Simulation summary

## Al2O3 (R-3)
PET-OMat-S (machine-learned potential) results
atomic volume: 9.2 Å³ per atom
measured: Al2O3 (R-3c): volume = 8.48 Å³/atom (diffraction)

## tetragonal Y₃Ni₂Cu (#123)
DFT-HSE06 results
atomic volume: 19.9 Å³ per atom

## orthorhombic RbNbSe₃ (#36)
DFT-r2SCAN results
atomic volume: 29.6 Å³ per atom

## tetragonal CaC₄Se₄ (#141)
r2SCAN+D3(BJ) results
atomic volume: 26.7 Å³ per atom